DFT results

## scheelite-type ScVO4
sX-LDA results
calculated energy band gap: 4.06 eV
observed: ScVO4 (I41/amd): optical gap 3.49 eV (77 K, lowest band of the luminescence excitation spectrum)

## ZrTiTe2Se2 (P2/m)
OFR2 results
remark: doubtful: it includes the strain energy of another functional's geometry
E_form: -1.10 eV atom⁻¹

## α-Ta2C (P-3m1), Ni substituting for Ta, 1 in 18
r²SCAN results
N(E) within ~0.4 eV of EF: 0.316 states/eV per atom

## V6Fe7 (R-3m)
SevenNet-0 (machine-learned potential) results
elastic constant C44: 43.07 GPa
Poisson's ratio (Hill): 0.374
polycrystalline longitudinal elastic wave velocity vl: 5.896 km/s
isotropic aggregate VS: 2.646 km/s
Debye characteristic temperature from elastic data: 390.0 K

## CuIn (I4/m), (100)-oriented surface, 4.7 Å slab
HSE06 results
N(E) within ~0.2 eV of EF: 0.354 states/eV per atom

## MgZn5SSe5 (Cm), Sb-for-Zn substitution (site 1 of 5), 1 out of 15
r²SCAN results
total magnetic moment per cell: 1 μB
max. atomic spin moment ms: 0.365 μB

## UV2O6 (P-31m), (11-20)-oriented surface, 9.9 Å slab
PBEsol results
max. atomic spin moment ms: 1.179 μB

## Ti2Rh9Zn (P4/mmm), neutral antisite Rh on the Ti sublattice, simulation box of 48 atoms
PBEsol results
N(E) within ~0.4 eV of EF: 0.947 states/eV per atom

## CsAlH2 (Cmcm), (100)-oriented surface, 8.9 Å slab
r2SCAN+SOC results
valence band maximum below the vacuum level: 2.25 eV

## Li2CaAg2P2 (R-3m), (10-11)-oriented surface, 10.9 Å slab
r²SCAN results
valence band maximum below the vacuum level: 3.63 eV

## Rh7Pd (Fm-3m), Au-for-Pd substitution, 1 out of 4
PBEsol results
substitution energy E_sub: 0.50 eV

## zinc blende CdTe, Nb-for-Cd substitution, 12.5% Nb doping
MS0 results
total magnetic moment per cell: 2.926 μB
max. atomic spin moment ms: 1.802 μB

## Nb5AsTe2 (P1), mid pair
PBEsol results
N(E) within ~0.4 eV of EF: 0.634 states/eV per atom
binding energy Eb of the defect pair (negative for attraction): -0.518 eV

## B3 LiCl, neutral Cl vacancy, 54-atom cell, Cl-rich growth conditions
PBEsol results
formation energy E_f: 4.66 eV

## AuCu4In (F-43m), Cd substituting for In, 1 in 4
PBEsol results
substitution energy E_sub: 0.14 eV

## Mg2ZnN2 (I4/mmm), (100)-oriented surface, 9.4 Å slab
r²SCAN results
WF: 3.56 eV

## MgZn4S3Te2 (R3m)
PET-OMAD-S (machine-learned potential) results
E_form: -0.64 eV atom⁻¹

## Pd19PtAl8 (C2)
HSE06 results
N(E) within ~0.4 eV of EF: 0.260 states/eV per atom

## Sc2WBiO8 (Cmmm), (010) surface, 10.3 Å film
PBEsol results
specific surface energy: 0.57 J/m²

## M'-LuTaO4
PBEsol results
volume: 11.8 Å³/atom
observed: volume 11.92 Å³/atom (diffraction)

## α-cristobalite GeO2 (P4_12_12), (001)-oriented surface, 9.0 Å slab
HSE06 results
electron affinity: 5.23 eV

## ZrPtSi2 (Cmcm), (001)-oriented surface, 5.9 Å slab
HSE06 results
remark: doubtful: it includes the strain energy of another functional's geometry
specific surface energy: 1.71 J/m²

## PtS2 (P63mc), sheet, 4 layers
sX-LDA results
spectral absorptance of the suspended film at a wavelength of 589 nm: 19.00 %
spectral absorptance of the suspended film at a wavelength of 193 nm: 14.58 %

## V3Cr3Ge2 (R32)
HSEsol results
N(E) within ~0.2 eV of EF: 0.347 states/eV per atom

## ScGe3 (Cmcm), (001)-oriented surface, 5.7 Å slab
HSE06 results
calculated energy band gap: 0.00 eV

## YFe4Sn6, (001) film, about 9 Å thick (on the ordered crystal's own axes), with Si for the outermost Sn
PBEsol results
calculated energy band gap: 0.00 eV

## Ga4Al2P3Sb3 (Pm)
PBE0 results
calculated largest Eg near the Fermi energy: 1.133 eV
calculated energy separation between the highest filled and lowest empty states: 1.133 eV

## In3GaP4 (I-42m), (100)-oriented surface, 14.4 Å slab
LDA results
electron affinity: 4.34 eV

## LiErS2 (R-3m), (11-20)-oriented surface, 3.9 Å slab
PBEsol results
remark: doubtful: the reference from which the result counts may be unsound
specific surface energy: 0.63 J/m²

## MgAu6 (P4/mmm), neutral Au vacancy (12-fold site), 28-atom cell, Mg-rich growth conditions
MS1 results
remark: doubtful: it includes the strain energy of another functional's geometry
formation energy E_f: 0.33 eV

## Ti2Ru3Ni2Al3 (P4mm)
SG4 results
N(E) within ~0.4 eV of EF: 0.416 states/eV per atom

## Zn2SiO5 (Imm2), B-for-Si substitution, 1 out of 4
PBEsol results
remark: doubtful
total magnetic moment per cell: 0.022 μB
max. atomic spin moment ms: 0.155 μB